{"formula": "AgHoBaTe3", "sg": "Cmcm", "xc": "DFT-r2SCAN", "bulk modulus [GPa]": 38}
{"formula": "ZnCo2Zr2", "sg": "P4/mbm", "xc": "DFT-r2SCAN", "modulus of elasticity in shear [GPa]": 54, "Young's modulus [GPa]": 141}
{"formula": "RhLa2Si3", "sg": "P6/mmm", "xc": "DFT-r2SCAN", "E_surf for the lowest-energy termination of the most easily formed face [J m⁻²]": 0.99}
{"formula": "NbIn8Sc7F48", "sg": "R-3", "xc": "DFT-r2SCAN", "enthalpy of formation [eV per atom]": -3.4}
{"formula": "BaPuO3", "sg": "Pm-3m", "xc": "DFT-r2SCAN", "enthalpy of formation [eV per atom]": -3.3, "measured": "BaPuO3 (Pnma): formation enthalpy -1661 kJ/mol (a second-law value, by Knudsen-cell mass spectrometry)"}
{"formula": "AlTiZr(10-12)", "sg": "P63/mmc", "xc": "r²SCAN+rVV10", "vacuum work function [eV]": 4.0}
{"formula": "VTa2B4", "sg": "Immm", "xc": "DFT-r2SCAN", "remark": "the magnetic order is undecided", "maximum local moment m_max [μ_B]": 0.07, "saturation magnetization [T]": 0.01, "absolute spin polarisation at the Fermi level [%]": 2, "energy of the lowest non-ferromagnetic order relative to the ferromagnetic state [meV per magnetic atom]": 0.0}
{"formula": "ZnAuK2", "sg": "R3m", "xc": "r²SCAN+rVV10", "modulus of elasticity in shear [GPa]": 4, "Young's modulus [GPa]": 10}
{"formula": "Ta2ZrC2(001)", "sg": "Immm", "xc": "DFT-r2SCAN", "vacuum work function [eV]": 2.6}
{"formula": "SnPbTeSe", "sg": "R3m", "xc": "r²SCAN+rVV10", "magnetic moment per atom [μB per atom]": 0.0}
{"formula": "Mg15CdTa8N24", "sg": "P1", "case": "(010) surface", "xc": "DFT-r2SCAN", "surface energy [J m⁻²]": 1.3}
{"formula": "Zr3Mg(100)", "sg": "Pm-3m", "xc": "DFT-r2SCAN", "molecular H2 adsorption energy (DFT, r2SCAN) [eV]": -0.53}
{"formula": "V2CaO6", "sg": "C2/m", "xc": "DFT-r2SCAN", "static dielectric constant for point-charge screening": 10.6}
{"formula": "PdAsS(100)", "sg": "P213", "xc": "RPBE", "adsorption energy of atomic hydrogen at the GGA-RPBE level [eV]": 0.17}
{"formula": "Ga4HgAs4S", "sg": "Cm", "xc": "DFT-r2SCAN", "theoretical density [g cm⁻³]": 5.77, "energy above the lowest-energy combination of other phases [meV atom⁻¹]": 12, "E_coh per atom [eV per atom]": 3.04}
{"formula": "Sn16Ca7SrO40", "sg": "Fmm2", "xc": "DFT-HSE06", "enthalpy of formation [eV per atom]": -2.0}
{"formula": "TiHfSb(001)", "sg": "I4/mmm", "xc": "DFT-r2SCAN", "surface energy [J m⁻²]": 1.4}
{"formula": "Cd4Ag7NaGe4S16", "sg": "P1", "xc": "DFT-r2SCAN", "magnetic moment per atom [μB per atom]": 0.0}
{"formula": "SnAg3Mg", "sg": "Cmcm", "xc": "DFT-r2SCAN", "bulk modulus [GPa]": 78}
{"formula": "MoCoGe", "sg": "Pnma", "xc": "DFT-r2SCAN", "magnetic moment per atom [μB per atom]": 0.3}
{"formula": "Cr2PbK2O8(0001)", "sg": "R-3m", "xc": "HSE06, as a correction to r²SCAN+rVV10", "ionization energy I from DFT-HSE06 [eV]": 5.58, "EA (HSE06) [eV]": 1.94}
{"formula": "Mo2Sc18PoO36", "sg": "P-3", "xc": "r²SCANh", "magnetic moment per atom [μB per atom]": 0.0}
{"formula": "BeZn3Cd4Mg8S16", "sg": "I-4m2", "xc": "r²SCANh", "magnetic moment per atom [μB per atom]": 0.0}
{"formula": "PdNi16Mn15", "sg": "Fm-3m", "xc": "DFT-r2SCAN", "modulus of elasticity in shear [GPa]": 78, "Young's modulus [GPa]": 201}
{"formula": "CuZr2", "sg": "I4/mmm", "xc": "DFT-r2SCAN", "theoretical density [g cm⁻³]": 7.05, "energy above the lowest-energy combination of other phases [meV atom⁻¹]": -25, "E_coh per atom [eV per atom]": 5.22, "N(EF) [per eV per atom]": 0.53}
{"formula": "SnTi3O8", "sg": "Immm", "case": "Cu_Sn", "xc": "r²SCAN, against HSE06's band edges", "depth ΔE of the deepest defect level from the closer of Ec and Ev [eV]": 1.47}
{"formula": "TcNb3In4Bi8O28", "sg": "P1", "xc": "DFT-r2SCAN", "modulus of elasticity in shear [GPa]": 43, "Young's modulus [GPa]": 112}
{"formula": "Fe2Mn3(01-12)", "sg": "R-3m", "xc": "DFT-r2SCAN", "surface energy [J m⁻²]": 1.8}
{"formula": "V2AlN", "sg": "P63/mmc", "case": "no spin", "xc": "r²SCAN+rVV10", "enthalpy of formation [eV per atom]": -0.9}
{"formula": "NiAs-type BaO", "sg": "P63/mmc", "case": "ion: F, by: interstitial, charge: -1, directions: 1", "xc": "r²SCAN (on a learned potential's structures, which DFT didn't relax again where its forces were small, with any size correction from that potential's own relaxations)", "remark": "here with no correction for the supercell's size", "migration barrier for interstitial F⁻ along the easiest path [eV]": 1.05}
{"formula": "Ni2GaO5B", "sg": "Pbam", "xc": "r²SCAN+U", "cell volume per atom [Å3/atom]": 9, "measured": "volume 9.27 Å³/atom (diffraction)"}
{"formula": "sulvanite Cu3NbTe4", "sg": "P-43m", "case": "(311) surface", "xc": "DFT-r2SCAN", "remark": "may be polar", "surface energy [J m⁻²]": 0.5}